DFT results

With MACE-MPA-0 (machine-learned potential), we obtain for In$_4$Bi in P$\bar{3}$m1, #164 a formation energy of 0.02 eV atom⁻¹. With PBEsol+D3, we obtain for chalcopyrite copper indium telluride ((110) in-plane biaxial strain of -1.5%, no out-of-plane cell relaxation) an energy difference ΔE with respect to the unstrained lattice of 5.640 meV/atom and an average of the two in-plane principal stresses (tension taken as positive) of -2.082 GPa. Calculations on HfSnO$_4$ in Cmmm, #65 (periodic 1/1 multilayer) with PBEsol yield a V/N of 12.3 A^3/atom. With HSE06, we obtain for anatase (titanium dioxide) (uniaxially strained by +0.75% along [100]) a calculated band gap of 3.61 eV. Experimentally, unstrained TiO2 (I41/amd) has an optical gap of 3.2 eV (the edge, not the first allowed direct transition, at room temperature, by optical absorption).